PBE0 predicts that Lu2Al2GaN5 (R-3m) has a calculated smallest direct gap of 3.897 eV.
TASK gives SO2 (Ama2) a calculated smallest direct gap of 5.730 eV.
CAM-B3LYP predicts that RuAsSe (P2_1/c) has a calculated smallest direct gap of 4.251 eV.
PBEsol gives niobium gallium bromide (NbGaBr6) (R-3) a calculated smallest direct gap of 0.464 eV.
mBJ predicts that rhombohedral As2Te3 has a calculated smallest direct gap of 0.346 eV. Experiment gives As2Te3 (C2/m) a band gap of 1.0 eV (298 K).
DD-r2SCANH predicts that SiSSe (C2/m) (-4.5% biaxial strain in the (001) plane) has a calculated smallest direct gap of 4.452 eV.
HSE06 gives MgBeCd4Se2Te4 (C2) a calculated smallest direct gap of 1.768 eV.
HSEsol gives GaBNP (Pmc21) (-3.6% uniaxial strain along [100], other dimensions held) a calculated smallest direct gap of 1.415 eV.
PBE0 gives zinc-blende BP (uniaxial strain ∥ [110]: +1%) a calculated smallest direct gap of 4.932 eV, an E_strained − E_unstrained of 1.364 meV per atom and a uniaxial stress (tension positive) of 3.982 GPa. When BP (F-43m) is measured, the smallest direct gap is 4.25 eV (film, photo- and electroreflectance).
PBEsol predicts that barium hafnium oxide (Ba3Hf2O7) (I4/mmm) (biaxially strained by -0.75% in the (100) plane) has a calculated smallest direct gap of 3.551 eV.
DD-r2SCANH+SOC predicts that MgHg2Zn2Te5 (R3m) (on the lattice of CdHg2Zn2Te5) has a calculated smallest direct gap of 0.871 eV.
LDA gives Sr4TeSe3 (R-3m) a calculated smallest direct gap of 2.195 eV.
HLE17 gives HfGe3O8 (Cmmm) a calculated smallest direct gap of 2.277 eV.
PBEsol predicts that Sc3AlN4 (Cmmm) has a calculated smallest direct gap of 0.174 eV.
r2SCAN50 gives AcGaF6 (R-3m) (at 8 GPa) a calculated smallest direct gap of 13.24 eV.
HISS gives CsBrCl2 (R-3m) a calculated smallest direct gap of 4.562 eV.
HSE06 gives NaCl-type CaTe (biaxially strained by +3% in the (110) plane) a calculated smallest direct gap of 3.307 eV.
N12-SX gives Ca2TeF2 (I4/mmm) a calculated smallest direct gap of 3.169 eV.
DD-r2SCANH gives scandium aluminum nitride (Sc2AlN3) (C2/m) (+0.75% shear, axes [010] and [100]) a calculated smallest direct gap of 2.552 eV.
HSE06 gives In3AlAs3Sb (Pmm2) a calculated smallest direct gap of 0.694 eV, a harmonic mean of the directional hole effective masses of 0.110 m₀, a GH of 30.84 GPa, a Young's modulus (Voigt–Reuss–Hill average) of 78.52 GPa, a Voigt-Reuss-Hill Poisson ratio ν_VRH of 0.273 and an empirical-model Hv of 4.656 GPa.
LDA gives CaMg2Sb2 (P-3m1) (at 6 GPa) a calculated smallest direct gap of 1.475 eV.
HSE06 predicts that indium bismuth tantalum oxide (InBiTa2O8) (P-1) (biaxially strained by -1.6% in the (001) plane) has a calculated smallest direct gap of 4.537 eV, an E_strained − E_unstrained of 5.336 meV per atom and a mean in-plane stress σ∥ (positive = tensile) of -4.262 GPa.
r2SCAN predicts that magnesium cadmium oxide (Mg2CdO3) (Immm) has a calculated smallest direct gap of 1.332 eV.
GLLB-SC predicts that YCuOSe (P4/nmm) (under an applied pressure of 5 GPa) has a calculated smallest direct gap of 3.167 eV. In experiments on YCuOSe (tetragonal, P4/nmm) at ambient pressure, the optical gap is 2.58 eV (powder, direct, diffuse reflection).
r2SCAN50 gives LuScGe2O7 (C2) a calculated smallest direct gap of 9.395 eV.
HISS+SOC gives SnTa2O6 (C2/c) a calculated smallest direct gap of 3.406 eV.
evGW0@r2SCAN gives SiC (Imm2) (under an applied pressure of 5 GPa) a calculated smallest direct gap of 2.575 eV. Experimentally, SiC (3C, F-43m) at ambient pressure has a smallest direct gap of 6.0 eV (298 K).
PBEsol predicts that B4CO4 (I-4) (under an applied pressure of 5 GPa) has a calculated smallest direct gap of 5.582 eV.
LDA gives zinc telluride (ZnTe) (P-3m1) a calculated smallest direct gap of 0.861 eV. When ZnTe (zincblende, F-43m) is measured, the band gap is 2.28 eV (300 K).
PBEsol predicts that Sr2STe (R-3m) (using the Ca2STe cell parameters) has a calculated smallest direct gap of 1.675 eV.
r2SCAN0+SOC predicts that KZrAsO5 (C2/c) has a calculated smallest direct gap of 6.207 eV.
HSE06+D3(BJ) gives Ti2Sn3S7Se3 (P3m1) (uniaxial strain ∥ [11-20]: -1.5%) a calculated smallest direct gap of 0.790 eV, an E_strained − E_unstrained of 2.363 meV per atom and a uniaxial stress (tension positive) of -2.333 GPa.